Simulation summary

Task: estimate the r2SCAN result for monoclinic Ca2Nb2O7.
Answer: calculated direct gap Eg^dir 3.60 eV

Q: What does r2SCAN give for Ag2CdGeS4 (space group Pmn21)?
A: The calculated direct gap Eg^dir is 1.08 eV.
In experiments on Ag2CdGeS4 (Pna21), the band gap is 2.32 eV (UV/vis/NIR diffuse reflectance).